## ordered AlTa₀.₅Nb₀.₅O₄ (space group No. 8), -2% biaxial strain in the (010) plane
PBE results
hole conductivity effective mass (directional harmonic mean): 2.801 mₑ
strain energy per atom: 11.76 meV atom⁻¹
direction-averaged in-plane stress σip (positive for tension): -7.773 GPa

## TaTiCo6 (space group P-6m2)
PET-OMat-S (machine-learned potential) results
volume: 11.8 Å3/atom

## FePt₂Ni (space group No. 156)
EAM (force field) results
lowest optical-branch frequency at the BZ center (negative for an imaginary mode): 60.57 cm⁻¹

## MoW3S8 (space group Imm2), -1% biaxial strain in the (010) plane
PBE+D3(BJ) results
lattice parameter a: 3.121 angstrom
unit cell dimension b: 24.31 angstrom
lattice parameter c: 5.406 angstrom
mass density: 7.319 g/cc
average nearest-neighbor distance: 2.398 angstrom
shortest Mo–neighbor distance in the first coordination shell: 2.395 angstrom

## C14 Laves phase NbFe₂, +2.25% shear strain between [0001] and [1-100]
PBE results
near-Fermi-level density of states (DOS, window half-width ≈ 0.4 eV): 1.365 states/eV per atom
near-EF spin polarization: -5.46 %
largest atomic spin magnetic moment: 1.396 μ_B
strain energy per atom: 1.582 meV atom⁻¹
τ_shear: 1.732 GPa

## NbMoAs₄ (space group No. 8)
PBEsol results
near-Fermi-level density of states (DOS, window half-width ≈ 0.2 eV): 0.474 states/eV per atom

## SnBi₂Sb₂Te₇ (space group No. 164)
PBE+D3(BJ) results
G_VRH: 26.35 GPa
polycrystalline Young's modulus (Hill): 65.16 GPa
elastic constant C11: 80.39 GPa
elastic constant C12: 18.20 GPa
elastic constant C13: 29.83 GPa
elastic constant C33: 56.16 GPa

## GeTi2SnS6 (space group P4/mmm)
PBEsol results
volume: 20.3 Å3/atom

## Ba2TiRuO6 (space group Fm-3m)
MACE-MPA-0 (machine-learned potential) results
lowest optical-branch frequency at the BZ center (negative for an imaginary mode): 124.5 cm⁻¹

## ordered Hf₀.₅Ti₀.₅GeO₄ (space group No. 6), +0.8% uniaxial strain along [010]
MACE-MPA-0 (machine-learned potential) results
remark: doubtful
strain energy per atom: 0.436 meV atom⁻¹
applied uniaxial stress (σ > 0 for tension): 1.001 GPa

## LiAlPCl (space group R3m)
PET-OMAD-S (machine-learned potential) results
volume: 21.6 Å3/atom

## NbTiSi₄ (space group No. 12), +0.75% biaxial strain in the (001) plane
PET-OMat-S (machine-learned potential) results
strain energy per atom: 1.181 meV atom⁻¹
direction-averaged in-plane stress σip (positive for tension): 1.694 GPa

## Li₃NbS₄ (space group No. 215)
PBEsol results
G_VRH: 6.54 GPa
polycrystalline Young's modulus (Hill): 16.49 GPa
elastic constant C11: 31.45 GPa
elastic constant C12: 1.41 GPa
elastic constant C44: 3.46 GPa

## Pt₃NiSi₄ (space group No. 36), -3% biaxial strain in the (001) plane
PBEsol results
volume: 13.7 Å3/atom

## hexagonal NbSi₂, -2.4% biaxial strain in the (0001) plane
PBEsol results
theoretical band gap: 0.00 eV
expt.: unstrained NbSi2 (P6222): band gap = 0 eV (a metal, no gap)

## NbMoS4 (space group P-6m2), -1% uniaxial strain along [1-100]
PBE+D3(BJ) results
volume: 17.8 Å3/atom

## SrScSn₂Si₂ (space group No. 38), -0.5% biaxial strain in the (001) plane
PBEsol results
largest Sn–ligand distance in the first coordination shell: 3.570 angstrom
strain component in the direction normal to (001): 0.422 %

## Au₃CdSn (space group No. 156)
rSCAN results
remark: doubtful: it includes the strain energy of another functional's geometry
enthalpy of formation: -0.12 eV atom⁻¹

## ordered InTe₀.₅S₀.₅ (space group No. 46)
r2SCAN results
enthalpy of formation: -0.46 eV atom⁻¹

## Ta₂Ti₃CN₄ (space group No. 8)
PET-MAD-S 1.6 (machine-learned potential) results
enthalpy of formation: -1.34 eV atom⁻¹

## FePt2Ni4 (space group R-3m), -2.4% biaxial strain in the (0001) plane
RPBE results
net magnetic moment μ: 0.84 μB per atom

## HfGeO₄ (space group No. 115)
LDA results
theoretical smallest direct gap: 1.169 eV

## Fe3CoPtNi (space group P4mm), +0.5% biaxial strain in the (001) plane
SevenNet-l3i5 (machine-learned potential) results
strain energy per atom: 0.244 meV atom⁻¹
direction-averaged in-plane stress σip (positive for tension): 0.693 GPa

## InGaSe2Te (space group R3m)
PBE+D3(BJ) results
mass density: 6.347 g/cc
average nearest-neighbor distance: 2.726 angstrom
lattice parameter a: 3.974 angstrom
lattice parameter c: 26.98 angstrom
⟨dNN⟩ (In site, 6-fold coordination): 2.799 angstrom

## face-centered cubic Rh
PBE results
near-Fermi-level density of states (DOS, window half-width ≈ 0.2 eV): 1.389 states/eV per atom
average vF: 5.827 10⁵ m/s
G_VRH: 155.5 GPa
polycrystalline Young's modulus (Hill): 388.7 GPa
elastic constant C11: 415.9 GPa
elastic constant C12: 180.8 GPa
expt.: shear modulus = 153 GPa, Young's modulus = 373 GPa (fcc), C11 = 412.6 GPa (single crystal, 300 K), C12 = 194 GPa (single crystal)

## CdZrH6 (space group R-3m)
PBE results
remark: doubtful: it includes the strain energy of another functional's geometry
enthalpy of formation: 0.02 eV atom⁻¹

## CoAg₃Cu₂ (space group No. 99), at 1.5 GPa
PBE results
near-Fermi-level density of states (DOS, window half-width ≈ 0.2 eV): 0.729 states/eV per atom
near-EF spin polarization: -58.08 %
largest atomic spin magnetic moment: 1.641 μ_B

## Mo₃SnS₈ (space group No. 44)
GFN1-xTB (tight binding) results
remark: doubtful: it relaxed to a cell whose proportions differ from the given one's by over 8%
near-Fermi-level density of states (DOS, window half-width ≈ 0.4 eV): 0.178 states/eV per atom

## ordered In₀.₅Ga₀.₅Sb (space group No. 156)
PBEsol+D3(BJ) results
remark: without LO-TO splitting
highest Γ-point phonon frequency: 218 cm⁻¹

## Na₂ScBiSb (space group No. 129), +0.8% biaxial strain in the (001) plane
PBEsol results
near-Fermi-level density of states (DOS, window half-width ≈ 0.2 eV): 0.845 states/eV per atom
direction-averaged in-plane stress σip (positive for tension): 0.736 GPa

## Ca₄Fe₂O₇ (space group No. 64)
r2SCAN results
largest atomic spin magnetic moment: 3.900 μ_B

## ordered Ag₂Sb₀.₅As₀.₅ (space group No. 99), +1.5% uniaxial strain along [100]
PBE results
theoretical band gap: 0.00 eV